MEAM (force field) gives MnFe2Ni2 in P4/mmm (-1.5% uniaxial strain along [001]) an energy difference ΔE with respect to the unstrained lattice of 1.412 meV per atom and a uniaxial tensile stress (negative in compression) of -2.546 GPa.

SevenNet-0 (machine-learned potential) predicts that Ag2GeS3 in Cc has a Hill-averaged shear modulus GH of 9.51 GPa, a Young's modulus E in the Hill approximation of 26.60 GPa, a ν (Hill average) of 0.398, an isotropic aggregate VP of 3.478 km s⁻¹, a transverse wave speed cT in a polycrystalline solid of 1.432 km s⁻¹ and a Debye characteristic temperature from elastic data of 169.8 K.

PET-MAD-S 1.6 (machine-learned potential) gives TeO3 in R-3c (P = 15 GPa) an average volume per atom of 10 A^3/atom. When TeO3 (R-3c) at ambient pressure is measured, the volume is 11.35 Å³/atom (diffraction).

PBE predicts that Pd2Pt3 in I4/mmm (using the Pd2Ni3 cell parameters) has a density of states within about 0.2 eV of the Fermi energy of 1.400 states/eV per atom.

PBE+D3(BJ) gives Sn4S5Se3 in Cm an a of 24.55 angstrom, a unit-cell edge length b of 3.733 angstrom, a cell parameter along the c axis of 6.452 angstrom, a volumetric mass density of 5.067 g cm⁻³, a mean nearest-neighbour (NN) spacing of 2.621 angstrom and a lattice angle β of the conventional cell of 104.9 °.

GW (G0W0@PBEsol) gives Ti2PtNiSn2 in R3m (using the Zr2PtNiSn2 cell parameters) a calculated VBM–CBM gap of 0.7 eV.

r2SCAN gives Mg2ZnO3 in P-3m1 (+2.4% equibiaxial strain in (0001)) an electron effective mass of 0.32 m_e.

PBE predicts that ZnCr2O4 in I4_1/amd has an electron effective mass of 0.93 m_e.

PET-OMAD-S (machine-learned potential) gives In2PAs in P-4m2 (-3% biaxial strain in the (001) plane) a lowest optical-branch frequency at the BZ center (negative for an imaginary mode) of 54.66 cm^-1.

BLYP+D3 gives Mg2Cd2Zn3O7 in R3m (-2.4% equibiaxial strain in (0001)) an average volume per atom of 13 A^3/atom.

r2SCAN predicts that Mn2P in P-62m (FM) (remark: doubtful) has a ΔHf of -0.5 eV per atom.

PET-OMat-S (machine-learned potential) predicts that InGaAlN3 in P6_3mc has an average volume per atom of 13 A^3/atom.

revTPSS gives Pb2ZrTiO6 in P4mm a calculated VBM–CBM gap of 2.4 eV.

PW91 gives LuSbO4 in P2_12_12 (remark: doubtful: it relaxed to a cell whose proportions differ from the given one's by over 8%) a lowest optical-branch frequency at the BZ center (negative for an imaginary mode) of 53.89 cm^-1.

LDA gives γ′-Fe3NiN a density of states within about 0.2 eV of the Fermi energy of 1.254 states/eV per atom, a spin polarisation near the Fermi level of -43.89 % and a largest atomic spin magnetic moment of 1.552 μ_B.

PBE+D3(BJ) gives InGa3TeSe3 in P3m1 (+3.6% [1-100]/[11-20] shear strain) a mean nearest-neighbour (NN) spacing of 2.535 angstrom, a minimum first-shell distance around Te of 2.628 angstrom and a longest Te–neighbour distance in the first coordination sphere of 2.641 angstrom.

rigid-ion Morse (force field) predicts that MgZnO2 in P3m1 (+1.6% equibiaxial strain in (0001)) (remark: without LO-TO splitting) has a highest optical phonon frequency at Γ of 625 cm^-1.

PET-OMAD-S (machine-learned potential) predicts that W3Mo5N8 in C2/m (remark: doubtful: the cells may differ in a second way, such as a distortion that only some of them made, so their differences needn't come from the stated change) has an average volume per atom of 10 A^3/atom.

PBEsol predicts that In3Al5Sb8 in Cm has an electron effective mass of 0.05 m_e.

optB88-vdW gives NbO2 in P6_3/mmc an average volume per atom of 12 A^3/atom. Experiment gives NbO2 (I41/a) a volume of 11.72 Å³/atom (diffraction).

PBE gives LiNbS3 in C2/m (remark: doubtful: it includes the strain energy of another functional's geometry) a ΔHf of -1.0 eV per atom.

PBE predicts that Mg3ZnO4 in R-3m (+1% axial strain along [11-20] at fixed cross-section) (remark: without LO-TO splitting) has a highest optical phonon frequency at Γ of 622 cm^-1.

r2SCAN predicts that As2AlN3 in R3 (remark: doubtful: it includes the strain energy of another functional's geometry) has a ΔHf of 0.3 eV per atom.

LDA (VWN) predicts that Mn2Ir3Au3 in P-4m2 (using the Mn2Co3Au3 cell parameters) has a calculated VBM–CBM gap of 0.0 eV.

PBE+D3(BJ) predicts that K2SrH2Br2 in P4/mmm has a hole eff. mass (directional harmonic avg.) of 1.195 m_e.

PET-OMat-S (machine-learned potential) gives CoIr2Si6 in Immm (remark: without LO-TO splitting) a highest optical phonon frequency at Γ of 393 cm^-1.

SevenNet-l3i5 (machine-learned potential) predicts that SnSi7 in P-43m has a Hill-averaged shear modulus GH of 39.42 GPa, a Young's modulus E in the Hill approximation of 100.8 GPa, an elastic stiffness constant C11 of 118.2 GPa, an elastic stiffness constant C12 of 54.22 GPa and an elastic stiffness constant C44 of 45.33 GPa.

r2SCAN predicts that BaPd2P2 in I4/mmm (started as C2/m) has a ΔHf of -0.9 eV per atom.

LDA gives rock-salt SrTe in Fm-3m (-0.8% biaxial strain in the (001) plane) (remark: doubtful) an electron effective mass of 0.32 m_e.

MACE-MPA-0 (machine-learned potential) gives HfSiC2 in P3m1 (P3m1 site ordering, fraction of unlike pairs = 12%) an average volume per atom of 13 A^3/atom.

HSE06@PBE gives Ge3Si3N8 in Imm2 (+1.5% equibiaxial strain in (001)) a calculated Eg^dir of 3.468 eV.

PBEsol gives an ultrathin sheet of VOBrI (using the NbOBrI cell parameters) a net spin moment of 0.2 μ_B/atom.